DFT results

[vdW-DF2] Ca2AlNbO6 [Fm-3m, No. 225]: V/N = 12 Å³ per atom
[DFT (PBEsol)] Cd4SnSe5 [I4/mmm, No. 139], -0.75% uniaxial strain along [110]: V/N = 23 Å³ per atom
[SevenNet-l3i5 (machine-learned potential)] Sn2Ge2Si3 [R3m], +1.6% biaxial strain in the (0001) plane: V/N = 26 Å³ per atom
[HSEsol] NbWCu2Rh2 [Imm2]: V/N = 14 Å³ per atom
[DFT (r2SCAN)] WSi [P2_13, No. 198], +1.5% uniaxial strain along [111]: V/N = 14 Å³ per atom
[HSE06+D3] C3H5N9 [P-1, No. 2], -1% biaxial strain in the (001) plane: V/N = 10 Å³ per atom [experiment: unstrained C3H5N9 (P-1): volume = 9.92 Å³/atom (150 K, diffraction)]
[MACE-MPA-0+D3(BJ) (machine-learned potential)] SrC2 [C2/m, No. 12]: V/N = 19 Å³ per atom [experiment: SrC2 (I4/mmm): volume = 19.09 Å³/atom (diffraction)]
[SCAN+rVV10] Ir2Rh3Ag [P3m1, No. 156], -1.5% uniaxial strain along [0001]: V/N = 14 Å³ per atom
[r2SCAN-L] Mn3Al [P4/mmm]: V/N = 11 Å³ per atom
[WC] MnGaGe [P4/nmm, No. 129]: V/N = 15 Å³ per atom
[DFT (PBEsol)] SrV2MoO8 [C2/m, No. 12] (remark: doubtful: it relaxed to a cell whose proportions differ from the given one's by over 8%): V/N = 15 Å³ per atom
[hybrid DFT (HSE06)] RbKC2O2 [Cmcm, No. 63]: V/N = 18 Å³ per atom
[GFN1-xTB (tight binding)] Al7P2As3Sb2 [Cm, No. 8]: V/N = 22 Å³ per atom
[DFT (PBEsol)] MgCo2Cd [P4/mmm] (remark: not the ground state): V/N = 14 Å³ per atom
[DFT (r2SCAN)] Sr2AuCuP2 [P-6m2]: V/N = 22 Å³ per atom
[DFT (PBEsol)] Ru6Rh6CuNi3 [Fmm2, No. 42]: V/N = 13 Å³ per atom
[DFT (PBEsol)] MgTaIr2 [P4/mmm, No. 123]: V/N = 15 Å³ per atom
[PET-OMAD-S (machine-learned potential)] Pt5InGe [P4/mmm, No. 123]: V/N = 16 Å³ per atom
[hybrid DFT (HSE06)] TaCo4Ge5 [P4/mmm]: V/N = 13 Å³ per atom
[DFT (PBEsol)] Th2NAsO [P3m1]: V/N = 19 Å³ per atom
[hybrid DFT (HSE06)] Sc4CoPd2Zn [R-3m, No. 166]: V/N = 17 Å³ per atom
[EAM (force field)] MoPd4Ag [Pmmm], -1.2% biaxial strain in the (010) plane: V/N = 16 Å³ per atom
[r2SCAN+D3(BJ)] AsSb [C2/m, No. 12]: V/N = 26 Å³ per atom [experiment: AsSb (R-3m): volume = 25.35 Å³/atom (diffraction)]
[DFT (r2SCAN)] TiTe3Se [Ama2]: V/N = 28 Å³ per atom
[DFT (r2SCAN)] Ca2BiTaO6 [Amm2]: V/N = 21 Å³ per atom
[BEEF-vdW] Ni12AlSi3 [P4/mmm, No. 123]: V/N = 11 Å³ per atom
[hybrid DFT (HSE06)] BaCuPSe4 [I-4]: V/N = 30 Å³ per atom
[DFT (PBEsol)] CaAg6Ge2 [P4/mmm, No. 123], +2% biaxial strain in the (001) plane: V/N = 19 Å³ per atom
[hybrid DFT (HSE06)] PbSnMgTe3 [Imm2, No. 44], +1% biaxial strain in the (100) plane: V/N = 32 Å³ per atom
[DFT (r2SCAN)] Ba2ZnAl [Imm2, No. 44]: V/N = 33 Å³ per atom
[r2SCAN+rVV10] Sc2NiVO6 [R3]: V/N = 11 Å³ per atom
[DFT (PBEsol)] Hf3GaC2 [P6_3/mmc, No. 194]: V/N = 15 Å³ per atom